First-principles data

orthorhombic WTe₂ / OFR2 / volume: 26.4 Å^3/atom
rhombohedral V₂O₃ / PBE+U / calculated smallest direct band-gap energy E_g,dir: 1.08 eV [measured: V2O3 (monoclinic, antiferromagnetic insulator, C2/c): band gap 0.75 eV (single crystal, optical conductivity)]
CoTiO3 (R-3) / B3LYP / volume: 10.5 Å^3/atom [measured: volume 10.27 Å³/atom (diffraction)]
honeycomb Na₂IrO₃ / r2SCANh / calculated band gap: 0.71 eV [measured: band gap 0.34 eV (monoclinic layered honeycomb, single crystal, 130 K, angle-integrated photoemission with in-situ potassium deposition)]
Cs₂HgSn₃S₈ (cesium mercury tin sulfide) (P2₁2₁2₁), r2SCAN+rVV10 optimized structure / PBE0 / calculated band gap: 3.29 eV [measured: band gap 2.72 eV (orthorhombic)]
NiTa₂O₆ (nickel tantalum oxide) (P4₂/mnm) / rVV10 / m_spin(Ni): 1.55 μ_B [measured: ordered moment 1.6 μB (for Ni, 1.5 K, neutron powder diffraction)]
Bi₃O₄Cl (C2/c) / DFT (r2SCAN) / E_f: -1.35 eV atom⁻¹
cubic ZrO2 (Fm-3m) / SCAN / cell parameter a: 5.087 Å [measured: a = 5.07 Å (fluorite)]
TbInO₃ (terbium indium oxide) (P6₃cm), structure relaxed at the r²SCAN level / HLE17 (remark: 4f levels left out) / calculated band gap: 2.99 eV
chalcopyrite ZnSiP₂ / DFT (PBEsol) / ion-clamped dielectric constant: 10.8 [measured: electronic permittivity 9.6 (in the basal plane)]
TlTaS₃ (thallium tantalum sulfide) (Pnma) / DFT (r2SCAN) / volume: 23.8 Å^3/atom [measured: volume 22.97 Å³/atom (diffraction)]
KTP-type RbTiO(PO₄) / r2SCAN0 / bulk modulus B: 96 GPa